First-principles data

1. AlBBaF2O3 (space group P-62c, hexagonal): HSE06 calculated smallest direct gap 8.40 eV; vs experiment: optical gap = 7.52 eV (UV absorption edge)
2. La2O7SrW (space group P2_1/c, monoclinic): HSE06 calculated smallest direct gap 4.69 eV, ρ 7.00 g/cc, energy relative to the most stable decomposition products -10 meV/atom
3. ErRuO4 (space group P-1): HSE06 (remark: 4f levels left out) calculated smallest direct gap 1.88 eV
4. Tl2MgO4 (space group Fd-3m): HSE06 calculated smallest direct gap 1.70 eV
5. Cs5Ca10Br2Cl2F21 (space group C2/m): r²SCAN calculated smallest direct gap 4.99 eV
6. FeMoO3 (space group C2/m, monoclinic): r2SCAN+U calculated smallest direct gap 1.27 eV
7. CdGa2P4Sn (space group I-4, tetragonal): HSE06 calculated smallest direct gap 1.47 eV
8. H4MnN2 (space group P4_2/nmc, tetragonal): HSE06 calculated smallest direct gap 3.49 eV
9. IrPSb (space group P2_1/c, monoclinic): HSE06 calculated smallest direct gap 1.48 eV, calculated band gap including spin-orbit coupling 1.39 eV
10. InSb4ScSr3 (space group Pnnm, orthorhombic): HSE06 calculated smallest direct gap 0.92 eV, ρ 5.03 g/cc
11. Li2MnO2 (space group I-42d, tetragonal): HSE06 calculated smallest direct gap 3.58 eV, ρ 3.10 g/cc, energy relative to the most stable decomposition products 124 meV/atom
12. Si2CO6 (space group Cmcm): r2SCAN+rVV10 calculated smallest direct gap 6.43 eV
13. BaCaS2 (space group R-3m, rhombohedral): r²SCAN calculated smallest direct gap 2.85 eV
14. Cu2F6Sr (space group C2/c, monoclinic): r²SCAN calculated smallest direct gap 1.73 eV
15. LuMoO4F (space group P21/c): HSE06 calculated smallest direct gap 5.53 eV, ρ 6.19 g/cc, energy relative to the most stable decomposition products 35 meV/atom
16. BaCaO6Re2 (space group P4_2/nmc, tetragonal): HSE06 calculated smallest direct gap 2.65 eV, ρ 8.59 g/cc, energy relative to the most stable decomposition products 56 meV/atom
17. Ca2TiReO6 (space group P-1): HSE06 calculated smallest direct gap 1.88 eV
18. CrNaTe2 (space group P6_3/mmc, hexagonal): HSE06 calculated smallest direct gap 1.30 eV
19. MnS2Sn (space group Pmn2_1, orthorhombic): r2SCAN+rVV10 calculated smallest direct gap 0.74 eV
20. Ta2MoN5 (space group Pma2): r²SCAN calculated smallest direct gap 0.53 eV
21. BeAlBO4 (space group Pnma): HSE06 calculated smallest direct gap 9.32 eV
22. Ga3O6Ti (space group Cm, monoclinic): r2SCAN+U calculated smallest direct gap 0.66 eV
23. MgCN2 (space group I-42d): HSE06 calculated smallest direct gap 5.78 eV
24. CaMnP2Zn (space group P2_1/c, monoclinic): r²SCAN calculated smallest direct gap 1.13 eV
25. HgF2 (space group Fm-3m): HSE06 calculated smallest direct gap 2.90 eV
26. AsCd3I3 (space group R3m, rhombohedral): HSE06 calculated smallest direct gap 2.26 eV, calculated band gap including spin-orbit coupling 2.03 eV
27. O5V2 (space group P2_1/m, monoclinic), without spin polarization: r2SCAN+U+rVV10 calculated smallest direct gap 2.39 eV; vs experiment: O5V2 (Pmmn): smallest direct gap = 2.3 eV (powder, diffuse reflectance)
28. As2Cs2Si (space group Ibam, orthorhombic): HSE06 calculated smallest direct gap 2.11 eV
29. AlGeMgN3 (space group P2_1, monoclinic): r²SCAN calculated smallest direct gap 3.53 eV
30. CuO (space group P4/mbm, tetragonal): r2SCAN+U calculated smallest direct gap 1.27 eV
31. rock-salt BaSe: HSE06 calculated smallest direct gap 3.04 eV; vs experiment: smallest direct gap = 3.66 eV (NaCl type, single crystal, 2 K, direct gap at X point)
32. Au2Cu2O5 (space group I4_1/a, tetragonal): r2SCAN+U calculated smallest direct gap 1.27 eV